tetragonal Sn2Mn2Ca (I4/mmm), using the BaMn2Sn2 cell parameters; r²SCAN; density of states within about 0.2 eV of the Fermi level: 0.247 states/eV per atom; largest spin moment on one atom: 4.117 μB
orthorhombic TiTa3C4 (Pmmm); PBEsol; formation energy: -0.79 eV per atom
rhombohedral Ba2KO6At (R-3); PBEsol (remark: without LO-TO splitting); highest zone-center phonon frequency: 641 cm⁻¹
Mo2TiTe6 (C2/m); revTPSS (remark: doubtful); density of states within about 0.2 eV of the Fermi level: 0.408 states/eV per atom
CrB-type ScSi, uniaxial strain ∥ [010]: -2%; HSE06; volume: 17.7 Å³ per atom
tetragonal TaTe4 (P4/mcc), uniaxial strain ∥ [001]: +1.6%; HSE06; volume: 29.9 Å³ per atom [lab value: unstrained TaTe4 (P4cc): volume 28.89 Å³/atom (diffraction)]
bismuthinite (Bi2S3) (Pnma); r²SCAN+D3(BJ); volume: 25.0 Å³ per atom [lab value: volume 25.36 Å³/atom (diffraction)]
anti-ThCr2Si2-type BiLa2O2, under +2.25% shear between [001] and [100]; r²SCAN; mean distance to the nearest neighbour: 2.632 Å; shortest distance from O to its first shell of neighbours: 2.371 Å; longest distance from O to its first shell of neighbours: 2.375 Å
rhombohedral AlInSc6N8 (R3m); PET-OMat-S+D3(BJ) (machine-learned potential); shear modulus (Hill average): 137.2 GPa; Young's modulus (Hill average): 335.2 GPa; elastic constant C11: 398.7 GPa; elastic constant C12: 111.5 GPa; elastic constant C13: 92.54 GPa; elastic constant C33: 414.4 GPa
tetragonal Ru2VTa (P4/mmm), using the ZrVRu2 cell parameters; r²SCAN; density of states within about 0.2 eV of the Fermi level: 0.960 states/eV per atom; mean Fermi velocity: 3.370 10⁵ m/s; spin polarisation near the Fermi level: 75.92 %; largest spin moment on one atom: 1.583 μB
hexagonal CoB (P63/mmc); HSE06; volume: 7.8 Å³ per atom [lab value: CoB (Pnma): volume 7.86 Å³/atom (diffraction)]
WCo (Pmma), +0.75% biaxial strain in the (001) plane; TASK; density of states within about 0.2 eV of the Fermi level: 0.805 states/eV per atom; mean Fermi velocity: 4.055 10⁵ m/s
orthorhombic SnNi8Y2Ge (Immm); PET-OMat-S (machine-learned potential); volume: 14.6 Å³ per atom
CaTl2Br4 (C2/m); PBEsol; elastic Debye temperature: 121.9 K
monoclinic NiPt3Fe2 (C2/m); rev-vdW-DF2; calculated band gap: 0.00 eV
rhombohedral PtS2 (R-3m), -2.4% isotropic strain within the (0001) plane; TM; calculated smallest direct gap: 1.091 eV